Simulation summary

* Ge$_{2}$Sc$_{2}$Se$_{5}$ [P$\bar{3}$m1, trigonal]: LDA (VWN) average electron effective mass 0.22 m_0
* cubic O$_{6}$Pb$_{2}$ScTa: r2SCAN average electron effective mass 0.29 m_0
* MoSe$_{4}$Te$_{4}$W$_{3}$ [Pm, monoclinic], [100] axis strained uniaxially by +1.2%: LDA average electron effective mass 0.52 m_0
* Cu$_{2}$GaInO$_{4}$ [P$\bar{3}$m1, trigonal]: WC average electron effective mass 0.44 m_0
* ordered Hf$_{0.5}$Ti$_{0.5}$S$_{2}$ [Cmmm, orthorhombic], +4.5% biaxial strain in (001), no Poisson relaxation: PBE (remark: doubtful: the gap is so narrow that the bands may be inverted) average electron effective mass 0.24 m_0
* O$_{6}$PbSnZr$_{2}$ [R3m, rhombohedral]: PBEsol average electron effective mass 0.38 m_0
* ordered Hf$_{0.75}$Zr$_{0.25}$O$_{2}$ [Pmm2, orthorhombic], +1.5% (100) biaxial strain: WC average electron effective mass 1.22 m_0
* ordered Ge$_{0.5}$Si$_{0.5}$O$_{2}$ [Cmmm, orthorhombic], -1% (001) biaxial strain: LDA average electron effective mass 0.39 m_0
* cristobalite-type BPO4 [I-4]: r2SCAN average electron effective mass 0.56 m_0
* CdHgSnTe$_{4}$ [I$\bar{4}$, tetragonal]: GLLB-SC average electron effective mass 0.05 m_0
* Li4AsH [I41/a], -0.75% uniaxial strain along [001]: revPBE average electron effective mass 0.33 m_0
* YGa2N3 [P-3m1]: LDA (VWN)+SOC average electron effective mass 0.27 m_0
* BaSnS2 [P21/c], +2% uniaxial strain along [010], other dimensions held: PBEsol average electron effective mass 0.62 m_0
* KNb$_{2}$O$_{6}$Rb [P4/mmm, tetragonal], [001] axis strained uniaxially by +1.6%: r2SCAN average electron effective mass 0.42 m_0
* ZrSnS3Se [P3m1], +1.5% uniaxial strain along [1-100], other dimensions held: PBE+D3(BJ) (remark: doubtful) average electron effective mass 0.46 m_0
* Ba2YNbO6 [Fm-3m], -0.75% biaxial strain in the (001) plane: r2SCAN (remark: doubtful) average electron effective mass 0.70 m_0
* Zn3InAlO6 [R3m]: LDA average electron effective mass 0.25 m_0
* Mg$_{3}$SeTe$_{2}$ [P3m1, trigonal]: PBEsol average electron effective mass 0.20 m_0
* MnPSe$_{3}$ (manganese selenophosphate) [R$\bar{3}$, rhombohedral], +1.5% shear, axes [11$\bar{2}$0] and [1$\bar{1}$00]: LDA (remark: doubtful) average electron effective mass 1.51 m_0
* tetragonal lead titanium oxide, [110] axis strained uniaxially by -1.6%: PBE (remark: doubtful) average electron effective mass 0.89 m_0
* Sr2HfTiO6 [Pmm2], -1.5% biaxial strain in the (010) plane: PBEsol (remark: doubtful) average electron effective mass 1.11 m_0
* Ba$_{4}$O$_{12}$SnZr$_{3}$ [Im$\bar{3}$m, cubic]: LDA average electron effective mass 0.62 m_0
* Ga$_{2}$O$_{3}$ (gallia) [P$\bar{3}$m1, trigonal]: PBEsol average electron effective mass 0.26 m_0 [lab value: Ga2O3 (beta, monoclinic, C2/m): electron mass = 0.28 m_e]
* InGa3N4 [P3m1]: PBEsol average electron effective mass 0.11 m_0